compound & symmetry & system & observed & functional & volume [Å³/atom] \\
\hline
C49 TiSi2 & Cmcm & -1% biaxial strain in the (100) plane & unstrained TiSi2 (Fddd): volume 14.14 Å³/atom (diffraction) & DFT-HSE06 & 13.8 \\